Y2ScGaAlN5 (Cm, no. 8) | PBEsol | calculated energy band gap 0.85 eV
CoCuSbP (P3m1, no. 156), (11-20) plane strained biaxially by +2%, remaining dimensions unchanged | r2SCAN | calculated energy band gap 0.00 eV
CuAl7 (P-6m2, no. 187) | PBEsol | calculated energy band gap 0.00 eV
B1 RbCl | PBE | calculated energy band gap 4.83 eV; vs observed: band gap = 8.2 eV (rocksalt, 80 K, direct, Γ15(3/2)-Γ1 interband threshold, optical absorption)
wurtzite GaP (P63mc), -1% uniaxial strain along [11-20] | PBEsol | calculated energy band gap 1.28 eV; vs observed: GaP (P63mc): band gap = 2.19 eV (nanostructure, film, 10 K, photoluminescence excitation)
Zr2SiGe (Pmn21) | AM05 | calculated energy band gap 0.00 eV
SrSnO3 (Pm-3m, no. 221), lattice parameters set to SrTiO3 values | WC | calculated energy band gap 3.07 eV; vs observed: unstrained SrSnO3 (perovskite, Pnma): optical gap = 4.06 eV
hexagonal WSi2 (P6222, no. 180), +2.4% (0001) biaxial strain | PBE | calculated energy band gap 0.00 eV; vs observed: WSi2 (hexagonal, P6222): band gap = 0.4 eV (film, thermal gap from intrinsic region above 800 K, metastable phase, sheet resistivity vs temperature)
Ge2SiN4 (Pm, no. 6), uniaxial [010] strain of +2%, laterally clamped | HSE06@PBE | calculated energy band gap 4.39 eV
Ag5InSnSb (Pmm2, no. 25), -1.5% (001) biaxial strain | PBEsol | calculated energy band gap 0.00 eV
LiSbO2 (P4mm, no. 99), +1.6% [110] uniaxial strain | HSE06@PBE (remark: doubtful: the step to a band edge, which was taken from another method's bands, may not hold here) | calculated energy band gap 1.79 eV
t-HfO2, +0.5% [001] uniaxial strain | PBE | calculated energy band gap 4.69 eV; vs observed: unstrained HfO2 (monoclinic, P21/c): band gap = 6.0 eV (approximate)
YTaO4 (P-4m2, no. 115) | r2SCAN | calculated energy band gap 2.82 eV; vs observed: YTaO4 (phase not stated): optical gap = 5.2 eV (luminescence excitation spectrum)
NaSrP (P-62m, no. 189), (0001) plane strained biaxially by +1%, remaining dimensions unchanged | HSE06@PBE | calculated energy band gap 1.87 eV
SnPbO2 (Cmc21) | GW (G₀W₀@PBE) | calculated energy band gap 1.68 eV
ordered InAs0.5P0.5 (P3m1, no. 156), +2% (0001) biaxial strain | B3PW91 | calculated energy band gap 0.89 eV
ScLuO3 (P3m1, no. 156), lattice parameters set to AlLuO3 values | HSE06 | calculated energy band gap 5.82 eV
rhombohedral perovskite CsGeI3 | HSE06@PBE | calculated energy band gap 1.30 eV; vs observed: band gap = 1.6 eV
La3AlO6 (P3m1, no. 156) | PBE0@PBE | calculated energy band gap 4.71 eV
hexagonal ZnSe | PBE0 | calculated energy band gap 2.94 eV; vs observed: band gap = 2.8 eV (wurtzite)
TaNb2VO10 (Pm), +2% uniaxial strain along [010], other dimensions held | PBEsol | calculated energy band gap 1.35 eV
HfSnS2Se2, two-dimensional crystal, +1% in-plane uniaxial strain perpendicular to the shortest lattice vector | PBEsol | calculated energy band gap 0.00 eV
Ga6PAs5 (P3m1, no. 156) | LDA | calculated energy band gap 0.53 eV
bcc Ta | PBE | calculated energy band gap 0.00 eV; vs observed: band gap = 0 eV (a metal, no gap)
ordered PbHf0.5Zr0.5O3 (P4/mmm, no. 123), under 6 GPa | HSE06@PBE | calculated energy band gap 3.51 eV
ordered Mg0.4Cd0.2Zn0.4Te (Imm2, no. 44), +0.75% (010) biaxial strain | LDA | calculated energy band gap 1.22 eV
CeS (Fm-3m, no. 225) | PBEsol | calculated energy band gap 0.00 eV; vs observed: band gap = 0 eV (cubic, metallic, no gap)
GeAs2S2Te2 (I-4m2, no. 119), lattice parameters set to GeSb2S2Te2 values | PBE | calculated energy band gap 0.00 eV
Ta2O5 (Cmmm, no. 65), +1.5% (001) biaxial strain | PBE | calculated energy band gap 2.13 eV; vs observed: Ta2O5 (phase not stated): band gap = 4.0 eV (n-type)
InGaAlAs3 (Imm2, no. 44) | HSE06 | calculated energy band gap 1.33 eV
WNb5 (P2/m, no. 10) | rSCAN | calculated energy band gap 0.00 eV
Y2FeAl3 (R-3m) | LDA | calculated energy band gap 0.00 eV